Calculated properties

Task: estimate the RPBE result for a (0001) slab of Ba8 Nb7 O24 (#156).
Answer: DFT (RPBE) adsorption energy for H* 0.577 eV

Task: estimate the r2SCAN result for a (1 0 0) slab of Mn11 Sn8 (#62) (remark: on the Mn side of (100), nearest to Mn).
Answer: energy barrier for dissociating gaseous H2 on the surface (r²SCAN) 0.058 eV and r2SCAN saddle-point energy for H2 dissociation 0.06 eV

Task: estimate the HSE06 without dispersion (on r2SCAN+rVV10's structures) result for C2 N2 (#61) (scheme: MBD, parts: molecules).
Answer: crystal lattice energy from the HSE06 hybrid functional without van der Waals corrections 7.5 kJ mol⁻¹

Task: estimate the r2SCAN+rVV10 result for Cs8 Cu16 Pt1 Se32 V7 (#1).
Answer: shear modulus μ 10 GPa and Young's modulus 26 GPa

Q: What does r2SCAN+U give for cupromolybdite (Cu3Mo2O9)?
A: The average volume per atom is 13.9 Å³ per atom.
Measurements on Cu3Mo2O9 (Pnma) find a volume of 13.74 Å³/atom (diffraction).

Q: What does r2SCAN+rVV10 give for Bi2 O1 Y2 (#12)?
A: The elongation of the Wulff shape is 1.09, the degree of flatness of the equilibrium particle shape is 1.381, the percentage area of the main crystallographic form in the equilibrium habit is 24 %, the average surface energy γ_avg of the Wulff particle is 0.78 J m-2, the energy of formation of a 5 nm nanocrystal is -1.691 eV/atom and the equilibrium morphology sphericity is 0.90.

Task: estimate the r2SCAN result for a (0001) slab of Ca1 O3 Ti1 (#148).
Answer: surface energy γ 1.02 J m-2

Q: What does derived from r2SCAN, and from the RPA on the lowest face (on RPBE's orbitals, with r2SCAN's relaxation) give for B11 ZrAg?
A: The Gb/γs with b the interatomic spacing and γs from the RPA is 9.1.

Q: What does r2SCAN's harmonic phonons give for Ag1 Al3 As2 Se2 (#115)?
A: The ΔEg(ZPR) at fixed lattice constants with r²SCAN phonons is -64 meV and the ΔEg(300 K) at fixed lattice parameters with r2SCAN phonons is -105 meV.

Task: estimate the HSE06 result for N3 Ta1 Zn2 (#36) (treated as non-magnetic).
Answer: calculated minimum direct band gap 0.67 eV and calculated density 7.03 g/cm3

Q: What does r2SCAN give for beta-Nb2C (#162)?
A: The elongation of the Wulff shape is 1.03, the degree of flatness of the equilibrium particle shape is 1, the percentage area of the main crystallographic form in the equilibrium habit is 40 %, the average surface energy γ_avg of the Wulff particle is 2.85 J m-2, the energy of formation of a 5 nm nanocrystal is -0.257 eV/atom and the equilibrium morphology sphericity is 0.95.

Q: What does PBEsol give for the (10-11) surface of Sc2InN (P63/mmc)?
A: The surface energy γ is 1.42 J m-2.

Q: What does PBEsol give for C2 Cr3 (#63)?
A: The shear modulus μ is 159 GPa and the Young's modulus is 412 GPa.
When C2 Cr3 (Pnma) is measured, the shear modulus is 182 GPa (polycrystal, ultrasonic interferometry). When C2 Cr3 (orthorhombic, Pnma) is measured, the Young's modulus is 373 GPa (ceramic).

Q: What does r2SCAN, from the Fermi surface give for Al2 Cu3 Ti1 (#194)?
A: The ⟨ωp⟩ is 3.50 eV.

Task: estimate the HSE06 result for Mo3 O8 Zn2 (#186).
Answer: calculated minimum direct band gap 3.00 eV and calculated density 6.38 g/cm3
In experiments on it, the smallest direct gap is 1.9 eV (single crystal, photoelectrochemical photocurrent spectrum).

Task: estimate the RPBE result for a (11-21) slab of Fe2P-type Pd2Ge.
Answer: DFT (RPBE) adsorption energy for H* -0.28 eV, adsorption energy of OH calculated with the RPBE functional 0.31 eV and ΔE_H* − ΔE_OH* from RPBE -0.59 eV

Task: estimate the r2SCAN+rVV10 result for a (3 3 1) slab of Ag1 Rh1 Y4 (#216).
Answer: surface energy γ 1.31 J m-2

Task: estimate the r2SCAN, with a core hole result for Ga2 O7 Si2 (#15) (element: Si).
Answer: mean Si 2p3/2 core-level binding energy from core-hole calculations 99.60 eV and range of Si 2p3/2 core-level binding energies across sites 0.00 eV

Q: What does HSE06 give for Ca1 F6 W1 (#166) (remark: the magnetic order is undecided)?
A: The magnetic moment is 0.25 μ_B/atom.

Q: What does r2SCAN give for Cr1 Te26 Zr27 (#38)?
A: The calculated density is 7.41 g/cm3, the energy relative to competing phases is 61 meV/atom, the cohesive energy is 4.95 eV/atom and the DOS at EF is 0.15 per eV per atom.

Q: What does RPBE give for a (10-110) slab of Se4 Tb5 (#166)?
A: The DFT (RPBE) adsorption energy for H* is -0.67 eV, the DFT (RPBE) adsorption energy for S* is -4.14 eV and the RPBE adsorption energy difference E_ads(H) − E_ads(S) is 3.47 eV.

Task: estimate the r2SCAN result for hexagonal close-packed Pt (treated as non-magnetic).
Answer: average volume per atom 15.4 Å³ per atom
Measurements on Pt (Fm-3m) find a volume of 15.08 Å³/atom (diffraction).

Q: What does r2SCAN give for Ni2 Sn1 Tb2 (#127) (remark: 4f moments left out)?
A: The magnetic moment is 0.00 μ_B/atom.

Q: What does r2SCAN give for ScWSi (Pnma)?
A: The calculated E_gap is 0.00 eV.